Simulation summary

Compound	Symmetry	experiment	Method	Result
ferroelectric H₂O₄PRb	Fdd2, No. 43	volume 13.04 Å³/atom (diffraction)	r2SCAN	mean atomic volume 13 Å³ per atom
BClLi₄N₂	R3̄m, No. 166	-	r2SCAN	magnetic moment per atom 0.0 μB/atom
O₈Pb₂Pt₃	R3̄m, No. 166	-	r2SCAN	formation energy -0.8 eV atom⁻¹
F₂K₂O₂Ti	Imm2, No. 44	-	r2SCAN+rVV10	calculated VBM–CBM gap 2.3 eV
B₃LaO₆	C2/c, No. 15	-	r2SCAN	formation energy -3.0 eV atom⁻¹
Hg₃O₄S₃	R3m, No. 160	-	rev-vdW-DF2	formation energy -0.7 eV atom⁻¹
KN₄ReZn₂	I4̄2m, No. 121	-	HSE06	calculated minimum direct band gap 1.74 eV
F₄O₄Ti₃	Pm, No. 6	-	r2SCAN	theoretical density 3.21 g/cm3; cohesive energy 6.08 eV atom⁻¹
CaMg2N2	P-3m1	-	a fit to the RPA's screening (on r2SCAN's bands)	screening parameter μ 1.32 Å⁻¹
Cd₂Se₃Sn	R3m, No. 160	-	LDA	mean atomic volume 27 Å³ per atom
BiHfHg	P4/nmm, No. 129	-	linear response in PBEsol	electron-phonon coupling constant 0.21
Au₃BeSr	P4mm, No. 99	-	PBEsol with the coupling to phonons	Sommerfeld constant γ 5.79 mJ/(mol K²)